crystal, space group, system, functional, remark, result, expt.
CuIn2Sn2, C2/c, -, DFT (PBE), doubtful: it includes the strain energy of another functional's geometry, formation energy per atom 0.03 eV/atom, -
CoPdSi₂, P2₁, -, PET-OMat-S (machine-learned potential), -, volume 12.6 A^3/atom, -
iron platinum, R-3m, -, DFT (PBE), doubtful: it includes the strain energy of another functional's geometry, formation energy per atom -0.12 eV/atom, FePt (P4/mmm): formation enthalpy = -46 kJ/mol (high-temperature direct synthesis calorimetry)
WMo₃S₈, P-6m2, -, rev-vdW-DF2, -, volume 17.9 A^3/atom, -
Li4MnO4, Cmcm, -, PBE+U, -, volume 9.9 A^3/atom, -
WMoO₆, P4mm, -, r2SCAN meta-GGA, doubtful, c-axis length 4.013 Å; mean nearest-neighbour (NN) spacing 1.811 Å; shortest Mo nearest-neighbour distance 1.707 Å, -
SnGeBi2Te5, P1, -, DFT (PBE), -, volume 35.4 A^3/atom, -
LaCuS₂, P2₁/c, under an applied pressure of 8 GPa, B3LYP, -, calculated smallest direct gap 2.525 eV, -
ScBi₂FeO₆, R3, "+2.4% biaxial strain in (0001), no Poisson relaxation", DFT (PBEsol), -, largest local magnetic moment (spin contribution) 3.939 μ_B; strain-induced change in total energy 13.79 meV atom⁻¹; mean in-plane stress (negative in compression) 7.031 GPa, -
Ga₂AlP₂As, P3m1, (0001) in-plane biaxial strain of -1.2%, PBEsol+D3(BJ), -, calculated smallest direct gap 1.315 eV, -
TaWO₄, P-6m2, -, rVV10, -, volume 12.2 A^3/atom, -
AlB2-type ScB2, P6/mmm, -, DFT (PBEsol), -, a-axis length 3.129 Å; c-axis length 3.488 Å; ρ_calc 3.739 g/cm³; mean nearest-neighbour (NN) spacing 2.041 Å, "a = 3.148 Å (AlB2 type, X-ray powder diffraction), density = 3.642 g/cm³ (AlB2 type)"
AlGa₂BN₄, Cm, under an applied pressure of 5 GPa, DFT (PBE), -, calculated smallest direct gap 2.998 eV, -
FeNiAs2O8, Pc, -, r2SCAN meta-GGA, -, largest local magnetic moment (spin contribution) 4.070 μ_B, -
Cu₅FBr₄, I4/mmm, under an applied pressure of 3 GPa, rVV10, -, calculated E_gap 0.00 eV, -
PbZnTe₂, -, "2D form, biaxial in-plane strain ε = +0.5%", DFT (PBE), -, ionization potential (IP) 5.47 eV, -